{"compound": "Pd", "method": "r2SCAN+rVV10", "calculated band gap E_g [eV]": 0.00, "expt.": "band gap 0 eV (a metal, no gap)"}
{"compound": "ordered Cd0.25Zn0.75Se", "space_group": "P-4m2", "system": "+0.75% biaxial strain parallel to (110)", "method": "DD-r2SCANH", "calculated band gap E_g [eV]": 2.30, "expt.": "Cd0.25Zn0.75Se (alloy, F-43m): band gap 2.46 eV (film, 15 K, photoluminescence)"}
{"compound": "NbWTe4", "space_group": "Amm2", "method": "hybrid DFT (HSE06)", "calculated band gap E_g [eV]": 0.00}
{"compound": "Mg5HgSe4Te2", "space_group": "P3m1", "method": "SCAN0", "calculated band gap E_g [eV]": 2.18}
{"compound": "LaRa2SbO6", "space_group": "R-3", "system": "uniaxial [11-20] strain of +1.5%", "method": "hybrid DFT (HSE06)", "calculated band gap E_g [eV]": 5.52}
{"compound": "ZrIrGe", "space_group": "P-6m2", "method": "HISS+SOC", "calculated band gap E_g [eV]": 0.00, "expt.": "ZrIrGe (Pnma): band gap 0 eV (a metal, no gap)"}
{"compound": "GeSnS3Te", "space_group": "P3m1", "method": "rVV10", "calculated band gap E_g [eV]": 0.00}
{"compound": "Zn3Au2Pt", "space_group": "P4/mmm", "method": "DFT (PBEsol)", "calculated band gap E_g [eV]": 0.00}
{"compound": "ordered Ge0.2Si0.8", "space_group": "I-4m2", "method": "HISS", "calculated band gap E_g [eV]": 1.32, "expt.": "Ge0.2Si0.8 (alloy, amorphous): optical gap 1.62 eV (film, hydrogenated (a-Si1-xGex:H), glow discharge)"}
{"compound": "Y2GaBP4", "space_group": "Pm", "method": "MGGAC", "calculated band gap E_g [eV]": 0.00}
{"compound": "LiBiH6", "space_group": "P312", "method": "hybrid DFT (HSE06)", "remark": "doubtful", "calculated band gap E_g [eV]": 0.22}
{"compound": "ZnSiN2", "space_group": "I-42d", "method": "HISS", "calculated band gap E_g [eV]": 5.30}
{"compound": "Hf3Te5Se", "space_group": "R3", "method": "rMS-RPBEl", "calculated band gap E_g [eV]": 0.00}
{"compound": "GeHfO4", "space_group": "P21/c", "method": "DFT (PBEsol)", "calculated band gap E_g [eV]": 2.59}
{"compound": "LiPd7", "space_group": "Fm-3m", "method": "hybrid DFT (HSE06)", "calculated band gap E_g [eV]": 0.00}
{"compound": "ZrW2S5Se", "space_group": "Cm", "system": "at 4.5 GPa", "method": "HSE12", "calculated band gap E_g [eV]": 0.00}